Computed values

With rev-vdW-DF2, we obtain for C6H4ClNO (P21) (+1% biaxial strain in the (100) plane) a theoretical band gap of 0.7 eV.
With HSE03, we obtain for LuScNb$_{2}$Si$_{2}$ (Ima2) a theoretical band gap of 0.0 eV.
Calculations on InAl5As5Sb (Cm) with WC yield a theoretical smallest direct gap of 0.907 eV.
With vdW-DF2, we obtain for ZrNAt (Pmmn) a bulk modulus of 33 GPa.
With HSE06, we obtain for Ba4SnGe3O12 (P1) (+2% biaxial strain in the (001) plane) a volume of 18 Å³/atom.
Calculations on VMnFeGa (F$\bar{4}$3m) with PBEsol yield a magnetic moment of 0.2 μB/atom. Experimentally, VMnFeGa (alloy, disordered L2_1-type Heusler, Fe/Mn mixed 50:50, Fm-3m) has a saturation moment per atom of 0.23 μB (5 K, isothermal magnetization).
Calculations on RuAu$_{4}$Cu$_{3}$ (Pmmm) with PET-OMat-S (machine-learned potential) yield a volume of 15 Å³/atom.
With PBEsol, we obtain for CoIr3Ge2 (P-6m2) (at 4 GPa) a theoretical band gap of 0.0 eV.
With HSE06, we obtain for Hf$_{4}$CN$_{2}$ (P1) (P1 order with 75% unlike pairs) a density of states within about 0.4 eV of the Fermi level of 0.233 states/eV per atom.
Calculations on NbMnAl (P6$_{3}$/mmc) (spins alternating (11-20) planes) with r2SCAN yield a theoretical band gap of 0.0 eV.
Calculations on Co$_{3}$Ni$_{5}$ (I$\bar{4}$m2) (on the lattice of Rh3Ni5) with MACE-MPA-0 (machine-learned potential) yield an elastic constant C44 of 93.11 GPa, a Poisson's ratio (Hill average) of 0.224, a longitudinal speed of sound in a polycrystal of 5.208 km/s, a transverse speed of sound in a polycrystal of 3.107 km/s and an elastic Debye temperature of 443.2 K.
With PBEsol, we obtain for SrPt$_{2}$B$_{2}$ (Fddd) a density of states within about 0.2 eV of the Fermi level of 0.434 states/eV per atom.
With rVV10, we obtain for C26H10F2N4S2 (P-1) (at 4 GPa) (remark: doubtful: the cell isn't fully relaxed) an electron effective mass of 0.77 m_e.
Calculations on Ag$_{6}$PO$_{5}$Br (F$\bar{4}$3m) with MACE-MPA-0 (machine-learned potential) yield a volume of 17 Å³/atom.
With PBEsol, we obtain for HfNbMnFe (F$\bar{4}$3m) a lowest optical phonon at the zone centre (negative if imaginary) of 198.0 cm⁻¹.
Calculations on Cu2S4TiZn (I-4) with AM05 (remark: doubtful) yield a hole mass (harmonic mean over directions) of 1.115 m_e.